DFT results

r²SCAN gives Dy3CuO [Cmcm] a B0 of 86 GPa.
r²SCAN predicts that Cd2SnSiP4 [I-4] has a B0 of 73 GPa.
GGA-PBEsol predicts that ErCoC [No. 131] has a B0 of 157 GPa.
r2SCAN+rVV10 predicts that Mg2HgTe3 [Imm2] has a B0 of 40 GPa.
r²SCAN gives La3RuIn [No. 63] a B0 of 40 GPa.
r²SCAN gives Na2MnCl4 [No. 55] a B0 of 30 GPa.
GGA-PBEsol gives SrHf3N4 [P63/mmc] a B0 of 214 GPa.
r2SCAN+D4 predicts that Ag3Al4 [No. 166] has a B0 of 105 GPa.
r²SCAN predicts that Tb2OSeF2 [No. 176] has a B0 of 100 GPa.
r2SCAN+rVV10 predicts that sulvanite Cu3NbTe4 has a B0 of 38 GPa.
r²SCAN gives ordered In0.5Ga1.5O3 [No. 8] a B0 of 100 GPa.
r²SCAN predicts that MgHf3N4 [No. 139] has a B0 of 255 GPa.
r²SCAN gives Ta2V3Ge [No. 194] a B0 of 199 GPa.
r²SCAN gives CoNi4H [No. 10] a B0 of 215 GPa.
r2SCAN+rVV10 gives BaSc2O2 [No. 139] a B0 of 40 GPa.
r²SCAN predicts that AlSiP [No. 160] has a B0 of 91 GPa.
r²SCAN gives YZrNi2P2 [P-3m1] a B0 of 157 GPa.
GGA-PBEsol gives Sc2ZrCo [No. 62] a B0 of 87 GPa.
r²SCAN gives Ti3N [R-3c] a B0 of 167 GPa.
r2SCAN+U predicts that CuMgV2O7 [No. 9] has a B0 of 76 GPa.
r²SCAN gives Ni3Zn5 [No. 65] a B0 of 148 GPa.
r²SCAN gives CrF3 (chromic fluoride) [No. 167] a B0 of 42 GPa. As measured, it has a bulk modulus of 29.2 GPa.
r²SCAN predicts that Tm2Mn2O7 [No. 227] has a B0 of 223 GPa.
LDA gives U2Co2In [No. 127] a B0 of 169 GPa.
r2SCAN+U predicts that CaVSi2O6 [No. 15] has a B0 of 117 GPa.
r²SCAN gives ordered Mg0.25Cd0.25Zn0.5S [No. 121] a B0 of 68 GPa.
r²SCAN predicts that 2H-copper(I) ferrite has a B0 of 160 GPa. In the lab, CuFeO2 (3-layer polytype, R-3m) shows a bulk modulus of 156 GPa (powder, high-pressure XRD to 10 GPa).
r²SCAN gives Mg2ZrO4 [P4122] a B0 of 144 GPa.
r2SCAN+rVV10 predicts that CaRu2As2 [No. 139] has a B0 of 111 GPa.
r²SCAN predicts that Fe3Mo5N8 [No. 12] has a B0 of 280 GPa.
r2SCAN+rVV10 gives BaSn3S4 [No. 14] a B0 of 35 GPa.
r²SCAN predicts that BaCaGe [No. 62] has a B0 of 32 GPa.